Calculated properties

| crystal | space group | case | theory | volume [Å³/atom] | measured |
|---|---|---|---|---|---|
| HfFeGa5 | P4/mmm | - | DFT-PBEsol | 15.5 | - |
| NiSc | Cmcm | - | DFT-PBEsol | 15.9 | NiSc (Pm-3m): volume = 15.94 Å³/atom (diffraction) |
| Ru3Al2Si | Cmmm | - | SevenNet-l3i5 (machine-learned potential) | 13.3 | - |
| GeSi5 | Imm2 | +1% strain applied along the [001] axis | MACE-MPA-0 (machine-learned potential) | 20.9 | - |
| Ca2Zn3 | P-3m1 | - | DFT-r2SCAN | 25.9 | - |
| ZrPtPdZn | Imm2 | - | PET-OMat-S (machine-learned potential) | 16.8 | - |
| Te2Se | P63mc | +2% strain applied along the [1-100] axis | HSE06+D3 | 30.1 | - |
| MgRh5 | P-62m | +1% (0001) biaxial strain | MACE-MPA-0 (machine-learned potential) | 14.5 | - |
| Ga2Al3O8 | C2/m | - | MACE-MPA-0 (machine-learned potential) | 10.1 | - |
| Ag3Ga | Pm-3m | +0.8% (111) biaxial strain | DFT (LDA) | 15.9 | - |
| Sn2BiSbS5 | R3m | - | rVV10 | 26.6 | - |
| NbAs | I41md | - | DFT-PBEsol | 17.1 | volume = 17.39 Å³/atom (diffraction) |
| V4ZnC2P | P-6m2 | - | PET-OMAD-S (machine-learned potential) | 11.2 | - |
| Hf3Se2 | I4/mmm | - | DFT (LDA) | 19.8 | - |
| IrCuAl2 | P63mc | - | LAK | 14.8 | - |
| Hf3SSe2Te3 | P3m1 | -4.5% (0001) biaxial strain | r2SCAN+D3(BJ) | 25.5 | - |
| WF3 | C2/m | +1.6% (001) biaxial strain | rVV10 | 12.5 | - |
| ordered Sn0.2Ge0.8 | C2/m | - | PET-OMAD-S (machine-learned potential) | 25.0 | - |
| MgTaRh2 | I4/mmm | - | OFR2 | 15.0 | - |
| ordered Mg0.5Zn0.5O | Cmmm | - | PET-MAD-S 1.6 (machine-learned potential) | 12.3 | - |
| WIr5Al4 | P4/mmm | - | BEEF-vdW | 14.1 | - |
| V2W | I4/mmm | - | DFT-HSE06 | 13.9 | - |
| rock-salt HfC | Fm-3m | - | MS2 | 12.4 | - |
| ZnPbP2 | I-42d | - | WC | 23.8 | - |